First-principles data

compound, space group, case, experiment, method, remark, top optical phonon [cm-1]
hexagonal Cr2AlB, #194, "+1.6% uniaxial strain along [11-20], other dimensions held", -, SevenNet-0 (machine-learned potential), without LO-TO splitting, 857
orthorhombic La3SbAs2, #71, -, -, hybrid DFT (HSE06), without LO-TO splitting, 160
tetragonal Li2Bi2O2SSe, #99, -, -, rVV10, without LO-TO splitting, 459
1T-tantalum(IV) sulfide, -, +1.2% uniaxial strain along [11-20], "unstrained TaS2 (2H, P63/mmc): highest zone-centre phonon = 400 cm⁻¹ (Raman spectroscopy)", HSE06+D3(BJ), without LO-TO splitting, 399